Computed values

Formula  Space group  Method  Remark  Result  experiment
NiCO3  R-3c  revTPSS  -  cell volume per atom 9.0 Å³ per atom  volume 8.98 Å³/atom (diffraction)
SnNb$_{2}$O$_{6}$  C2/c  revPBE  -  a 17.472 Å; unit cell dimension b 4.954 Å; cell length c 5.740 Å; lattice parameter β 92.49 degrees  SnNb2O6 (C2/c): a = 17.12 Å (film, 20 nm, X-ray diffraction, on the paper's own axes)
zircon-type ScPO$_{4}$  -  PBE+D3  -  ΔE$_{f}$ -2.95 eV/atom  -
rutile MgF2  P42/mnm  HSE06  -  calculated smallest valence-to-conduction band separation at the same k-point 9.36 eV  optical gap 11.8 eV (single crystal, approximate one-photon absorption edge)
wittichenite (BiCu$_{3}$S$_{3}$)  -  r2SCAN+rVV10  without LO-TO splitting  highest-frequency Γ mode without LO–TO splitting 357 cm^-1  BiCu3S3 (P212121): highest zone-centre phonon 331 cm⁻¹ (film, Raman)
NaMnF3  Pnma  PBEsol  -  cell volume per atom 12.6 Å³ per atom  volume 12.76 Å³/atom (diffraction)
B1 PbTe  -  PBE+D3  -  isotropic modulus of rigidity 26.6 GPa; effective isotropic Young modulus Y 66.2 GPa; isotropic Poisson ratio ν 0.242; c$_{11}$ 124 GPa; c$_{12}$ 2.0 GPa; c$_{13}$ 2.0 GPa  shear modulus 22.6 GPa, Young's modulus 58 GPa, Poisson's ratio 0.26, C11 107.2 GPa (single crystal, 298 K, adiabatic), C12 8 GPa (cubic)
delta-VN  -  BLYP  -  isotropic modulus of rigidity 136 GPa; effective isotropic Young modulus Y 346 GPa; isotropic Poisson ratio ν 0.276; c$_{11}$ 470 GPa; c$_{12}$ 151 GPa; c$_{13}$ 151 GPa  shear modulus 159 GPa (isotropic average), Young's modulus 357 GPa (NaCl type); VN (Fm-3m): Poisson's ratio 0.256 (film, VRH average of measured elastic constants); VN (cubic, Fm-3m): C11 537 GPa (epitaxial single-crystal film on MgO(001), 2.6 um thick, SAW velocity directional variation), C12 142 GPa (epitaxial single-crystal film on MgO(001), 2.6 um thick, SAW velocity directional variation)
monazite-type PbCrO$_{4}$  -  r2SCAN  -  bulk elastic modulus 48 GPa  bulk modulus 57 GPa (powder, 295 K, X-ray diffraction in a diamond cell)
Be$_{2}$(BO$_{3}$)(OH)  Pbca  r2SCAN+D4  -  ΔE$_{f}$ -2.57 eV/atom  -
Ag  Fm-3m  vdW-DF2  -  bulk elastic modulus 62 GPa  bulk modulus 100 GPa (approximate value)
demicheleite-(Cl) (BiSCl)  Pnma  r2SCAN+rVV10  -  cohesive energy 3.14 eV/atom  -
antifluorite Rb$_{2}$O  Fm-3m  revPBE+D3  -  a 6.818 Å  a = 6.742 Å (cubic)
PbBi$_{2}$S$_{4}$  Pnma  PET-OMAD, Reuss's bound at 300 K, on a structure that the potential relaxed and DFT didn't  -  bulk elastic modulus 52 GPa  bulk modulus 43.9 GPa (galenobismutite, single crystal, single-crystal X-ray diffraction)
LuCoC$_{2}$  Amm2  BEEF-vdW  -  total magnetic moment per atom 0.00 μB per atom  -
NaOsO$_{3}$  Pnma  vdW-DF3-opt2  -  bulk elastic modulus 161 GPa  bulk modulus 152 GPa (orthorhombic perovskite, synchrotron XRD compression to 41 GPa)